DFT results

With PBEsol, we obtain for OsRuSb4 [P2/m] a cell volume per atom of 21.1 Å^3/atom.
With MACE-MPA-0 (machine-learned potential), we obtain for α-bismuth iron oxide (-1.5% [0001] uniaxial strain) a cell volume per atom of 13.0 Å^3/atom. Experimentally, unstrained BiFeO3 (R3c) has a volume of 12.46 Å³/atom (298 K, diffraction).
Calculations on ZrTe [P-6m2] (+1.5% uniaxial strain along [11-20]) with LAK yield a DOS within ~0.2 eV of E_F of 0.144 states/eV per atom, an E(ε) − E(0) of 1.348 meV/atom and a stress along the uniaxial loading direction (positive for tension) of 1.246 GPa.
With r²SCAN, we obtain for monoclinic Sc₂Cu₂SeSTe₂ [No. 5] a mean bond length between the Sc site and its 4 nearest neighbours of 2.769 angstrom.
With PET-OMat-S (machine-learned potential), we obtain for tetragonal Zn₄Cu₃Au [No. 123] a heat of formation of -0.12 eV/atom.
Calculations on Ga3AlAs3Bi [R3m] with PBEsol yield a cell volume per atom of 24.8 Å^3/atom.
Calculations on Zn3ScS4 [Cmmm] with r²SCAN yield a λ_ep of 0.330 and an electronic mean free path ℓ at 300 K of 7.574 nm.
Calculations on monoclinic SnLi₂Rb₂O₄ [No. 12] with TM yield a cell volume per atom of 13.6 Å^3/atom.
With OFR2, we obtain for trigonal Zn₂Ag₂MgSr [No. 164] a heat of formation of -0.22 eV/atom.
With r²SCAN, we obtain for monoclinic GaAlIn₄P₂As₄ [No. 8] (under biaxial strain of -1.5% in the (001) plane) a cell volume per atom of 25.1 Å^3/atom.
With PET-OMAD-S (machine-learned potential), we obtain for Mo2Si [I4/mcm] (+1.8% shear strain between [100] and [001]) (remark: without LO-TO splitting) a highest-frequency Γ mode without LO–TO splitting of 478 cm⁻¹.
With r²SCAN, we obtain for monoclinic Al₅Cu₂ [No. 12] a cell volume per atom of 14.5 Å^3/atom.
With HSE06, we obtain for RuIrPbO6 [P312] (at 8 GPa) (remark: doubtful) a computed band gap E_g of 0.00 eV.
With HSE06, we obtain for In3SbSe2 [I4/mmm] a computed band gap E_g of 0.00 eV.
With r²SCAN, we obtain for cubic SrBa₂SO₆ [No. 225] (P = 4.5 GPa) a computed lowest direct bandgap of 4.610 eV.
With r²SCAN, we obtain for tetragonal BiLi₂KS₄ [No. 121] a theoretical density of 3.268 g cm⁻³, an average nearest-neighbor distance of 2.562 angstrom, a cell parameter a of 6.785 angstrom, a unit-cell parameter c of 8.614 angstrom and a mean bond length between the Bi site and its 4 nearest neighbours of 2.454 angstrom.
Calculations on Zr4Al [I4/m] with HSE06 yield a DOS within ~0.2 eV of E_F of 0.978 states/eV per atom, a G_H of 44.82 GPa, a Young's modulus E in the Hill approximation of 116.0 GPa, a C11 of 144.9 GPa, a C12 of 73.54 GPa and a C13 of 69.99 GPa.
Calculations on tetragonal SnCu₃ [No. 139] with PET-MAD-S 1.6 (machine-learned potential) yield a lowest ω_opt(Γ) (< 0 if imaginary) of 99.37 cm⁻¹.
Calculations on LaLuPt2 [Amm2] with HSE06 yield a DOS within ~0.2 eV of E_F of 0.496 states/eV per atom, a mean carrier speed at the Fermi energy of 5.580 10⁵ m/s, a G_H of 31.60 GPa, a Young's modulus E in the Hill approximation of 85.63 GPa, a Hill-averaged Poisson ratio of 0.355 and a polycrystalline longitudinal sound velocity of 3.336 km/s.
With PET-MAD-S 1.6 (machine-learned potential), we obtain for orthorhombic CaGeF₄ [No. 38] a cell volume per atom of 14.2 Å^3/atom.
Calculations on tetragonal InLi₂BS₄ [No. 82] with r²SCAN yield a theoretical density of 2.953 g cm⁻³, an average nearest-neighbor distance of 2.137 angstrom, a cell parameter a of 5.530 angstrom, a unit-cell parameter c of 9.846 angstrom and a mean bond length between the In site and its 4 nearest neighbours of 2.474 angstrom.
With PET-OMat-S (machine-learned potential), we obtain for monoclinic Pt₆SiGe₃ [No. 12] a bulk modulus B_0 of 172 GPa.
Calculations on tetragonal RhZrLu₂ [No. 123] with PBEsol yield a θ_D^el of 223.0 K.
Calculations on rhombohedral Ge₂BiSbTe₅ [No. 160] with rVV10 yield a cell volume per atom of 32.9 Å^3/atom.